Computed values

formula & space group & case & functional & remark & highest zone-center phonon frequency [cm⁻¹] & experiment \\
\hline
tetragonal niobium monophosphide & I4$_1$md & biaxially strained by +2.25% in the (001) plane & PET-OMat-S (machine-learned potential) & without LO-TO splitting & 357 & unstrained NbP (non-centrosymmetric body-centred tetragonal (NbAs type), I41md): highest zone-centre phonon 389.2 cm⁻¹ (single crystal, 300 K, polarized micro-Raman) \\
monoclinic BeCu$_3$O$_4$ & Cm & - & MACE-MPA-0 (machine-learned potential) & without LO-TO splitting & 634 & - \\
CuZn2InSe4 & I-42m & - & PBE & without LO-TO splitting & 207 & - \\
rhombohedral HfWCSi & R3m & - & PET-OMAD-S (machine-learned potential) & without LO-TO splitting & 655 & - \\
trigonal Al$_3$NPSb & P3m1 & - & PET-MAD-S 1.6 (machine-learned potential) & without LO-TO splitting & 713 & - \\
trigonal CaCd$_2$Sb$_2$ & P$\bar{3}$m1 & - & PBE+D3 & without LO-TO splitting & 171 & - \\
rhombohedral BiGaO$_3$ & R$\bar{3}$c & - & SevenNet-0 (machine-learned potential) & without LO-TO splitting & 651 & - \\
orthorhombic CoPtGeSi & Pmn2$_1$ & - & SevenNet-0 (machine-learned potential) & without LO-TO splitting & 371 & - \\
monoclinic HfSnS$_4$ & P2/m & biaxially strained by +1.5% in the (100) plane & SevenNet-l3i5+D3(BJ) (machine-learned potential) & without LO-TO splitting & 319 & - \\
LaCuOS & P4/nmm & - & PBEsol & without LO-TO splitting & 464 & - \\
cubic FeNi$_7$ & Fm$\bar{3}$m & - & EAM (force field) & without LO-TO splitting & 319 & - \\
ZrGeN2 & P4/mmm & - & MACE-MPA-0 (machine-learned potential) & without LO-TO splitting & 338 & - \\